Simulation summary

Calculations on ordered In0.75Ga0.25N (R-3m) with rev-vdW-DF2 yield a volume of 12 Å3/atom. Calculations on TiTaIr2 (P4/mmm) with PBEsol yield a D_calc of 16.87 g/cm3, a mean nearest-neighbour (NN) spacing of 2.685 Å, a unit-cell edge length a of 2.891 Å, a length of lattice vector c of 7.222 Å and a mean distance d_avg of the 14 nearest atoms from the Ir site of 2.901 Å. With PBEsol, we obtain for rock-salt RbI (Fm-3m) (remark: without LO-TO splitting) a highest-frequency Γ mode without LO–TO splitting of 74 1/cm. Measurements on RbI (Fm-3m) find a highest zone-centre phonon of 76 cm⁻¹ (film, far-infrared transmission). Calculations on rock-salt TaC (Fm-3m) with PBEsol yield a bulk modulus K of 346 GPa. As measured, it has a bulk modulus of 330 GPa. Calculations on ordered Ba1.5Sr0.5NBr (Pm) with PET-OMAD-S (machine-learned potential) yield a volume of 27 Å3/atom. With PBEsol, we obtain for YAlN2 (P3m1) (biaxial ε∥ = -1.5%, (0001) plane) a volume of 14 Å3/atom. Calculations on BeZnSeTe (R3m) (+1% axial strain in the [0001] direction) with HSE06@PBE yield a calculated smallest direct gap of 2.303 eV. With PET-OMat-S (machine-learned potential), we obtain for zinc-blende BN (biaxial ε∥ = +1%, (110) plane) an E(ε) − E(0) of 3.511 meV atom⁻¹ and an average in-plane stress (tensile positive) of 9.326 GPa. With PBEsol, we obtain for NbIr (Pmma) (remark: without LO-TO splitting) a highest-frequency Γ mode without LO–TO splitting of 220 1/cm. With r2SCAN, we obtain for hcp Rb a near-Fermi-level density of states (DOS, window half-width ≈ 0.2 eV) of 0.838 states/eV per atom and a ΔE vs. BCC of 6.62 meV atom⁻¹. Calculations on BaCu2Se2 (I4/mmm) with r2SCAN yield a formation enthalpy of -1.0 eV/atom. With LDA, we obtain for ordered Sc0.5Al0.5N (R3m) (+0.8% axial strain in the [1-100] direction) (remark: doubtful: the k-points may have missed a band edge, or a crossing of bands) an electron band mass of 1.73 m₀.